With r2SCAN+rVV10, we obtain for CuHg2GaSe4 (space group I-4) (remark: doubtful: it includes the strain energy of another functional's geometry) an E_f of -0.4 eV atom⁻¹.
With r2SCAN+D3(BJ)-ATM, we obtain for SrMgO2 (space group P4/mmm) an E_f of -2.6 eV atom⁻¹.
With RPA@r2SCAN, we obtain for KTaO3 (space group Pm-3m) (started as Pm-3m) (remark: doubtful: it includes the strain energy of another functional's geometry) an E_f of -2.9 eV atom⁻¹. When it is measured, the formation enthalpy is -1408 kJ/mol (perovskite, powder, calorimetry).
Calculations on ordered Ba0.5Sr0.5Al2 (space group Imm2) with r2SCAN yield an E_f of -0.3 eV atom⁻¹.
With LDA, we obtain for TiNb5C3 (space group R3) (remark: doubtful: it includes the strain energy of another functional's geometry) an E_f of -0.5 eV atom⁻¹.
With LDA, we obtain for chalcopyrite In0.5Ga0.5P an E_f of -0.3 eV atom⁻¹.
Calculations on CoBa2I6 (space group C2/m) with PBEsol (remark: doubtful: it includes the strain energy of another functional's geometry) yield an E_f of -1.3 eV atom⁻¹.
Calculations on K2Li2ZrSe4 (space group C222) with r2SCAN+D3(BJ)-ATM (remark: doubtful: it includes the strain energy of another functional's geometry) yield an E_f of -1.5 eV atom⁻¹.
Calculations on CdPb3S3Se (space group R3m) with r2SCAN yield an E_f of -0.7 eV atom⁻¹.
With HSE06, we obtain for HfMoN2 (space group P-6) (remark: doubtful: it includes the strain energy of another functional's geometry) an E_f of -1.0 eV atom⁻¹.
Calculations on Sn2TiS3Se3 (space group P3m1) with rVV10 yield an E_f of -0.6 eV atom⁻¹.
With r2SCAN+D3(BJ), we obtain for Na3LiH4Se4 (space group P1) (remark: doubtful: it includes the strain energy of another functional's geometry) an E_f of -0.7 eV atom⁻¹.